Computed values

C₅H₄O₃ in P2₁/c by HSE06+D3 → calculated E_gap 4.72 eV
Ag2HgSiSe2Te2 in Cm, Cm order with 58% unlike pairs by TM (remark: doubtful: the gap is so narrow that the bands may be crossed or inverted) → calculated E_gap 0.09 eV
Ge₂MnSe₄ in C2/m, FM configuration by optB86b-vdW → calculated E_gap 0.00 eV
Li₂O (lithium oxide) in Pnma by r²SCAN → calculated E_gap 6.76 eV; vs experiment: Li2O (Fm-3m): optical gap = 6.6 eV (optical absorption)
2H-molybdenum ditelluride, [11-20], [0001] shear strain component = +4.5% by PBEsol+DMFT → calculated E_gap 0.76 eV; vs experiment: unstrained MoTe2 (2H (alpha), P63/mmc): band gap = 0.96 eV (77 K, scanning tunneling spectroscopy)
monoclinic ferrocene (C₁₀H₁₀Fe), pressurized to 2 GPa by HSE06+D3 → calculated E_gap 4.88 eV
Sb₄S₃ in R-3m, -1.5% (0001) biaxial strain by MS-B86bl → calculated E_gap 0.00 eV
HfCuIn in P-62m by WC → calculated E_gap 0.00 eV
TiGa₇ in Fm-3m, with the lattice vectors of TiAl₇ by HSEsol → calculated E_gap 0.00 eV
Ca₃In₂O₆ in I4/mmm by HSE06 → calculated E_gap 2.34 eV
BaCa₃Se₄ in Cmmm by MS-PBEl → calculated E_gap 2.49 eV
Cu₄Cd₂SnSiS₂Se₆ in Cm, +2% [001] uniaxial strain by HSE06 → calculated E_gap 1.18 eV
BaGe₃O₄ in P-62c, +2.4% (10-10) biaxial strain by B3LYP → calculated E_gap 3.77 eV
alpha′-Ag₃In by PBEsol → calculated E_gap 0.00 eV
Mg₂SnZn₂Te₅ in I-4m2 by HSE06 → calculated E_gap 1.30 eV
ZnO in I4/m by GLLB-SC → calculated E_gap 2.97 eV; vs experiment: ZnO (phase not stated): band gap = 3.4 eV (intrinsic, undoped)
C₃H₂₀N₄O₁₀ in Fmm2, pressurized to 3 GPa by DD-RSH-CAM → calculated E_gap 10.16 eV
Si₅Ge₄Sn in Imm2 by HSE06 → calculated E_gap 0.67 eV
Li₃NbS₂Se₂ in Cmm2, +1.6% (100) biaxial strain by HSE06 → calculated E_gap 3.43 eV
AgTePSe in R3m by HSEsol → calculated E_gap 0.32 eV
Ru₇Pt in Fmm2, [010] axis strained by +2%, remaining dimensions unchanged by WC → calculated E_gap 0.00 eV
BaZnGe2O6 in R-3 by HSE06 → calculated E_gap 4.61 eV
RbIrS₂ in P-3m1 by HSE06 → calculated E_gap 2.37 eV
Be2CdZnSe4 in I-42m by HSE06 → calculated E_gap 2.98 eV
BeHgZn₃Te₅ in Imm2 by PBEsol → calculated E_gap 0.91 eV
InSnO₃ in P-31m, -2.4% (0001) biaxial strain by HSE06 → calculated E_gap 2.39 eV
KCN (potassium cyanide) in Cc, pressurized to 0.5 GPa by AM05 → calculated E_gap 5.19 eV
AgSe in I4/m, -2.4% [001] uniaxial strain by HSE06 → calculated E_gap 0.00 eV
WSSe in P-6m2, +0.5% (0001) biaxial strain by LDA → calculated E_gap 0.62 eV; vs experiment: WSSe (P3m1): optical gap = 1.89 eV (film, 1 layer, 4 K, reflectance contrast and photoluminescence)
TiSn₄ in Cmmm by HSE06+D3(BJ) → calculated E_gap 0.00 eV
Ga₂SeS in Cm by TASK → calculated E_gap 1.92 eV
GeSeTe in P1 by B1WC → calculated E_gap 0.85 eV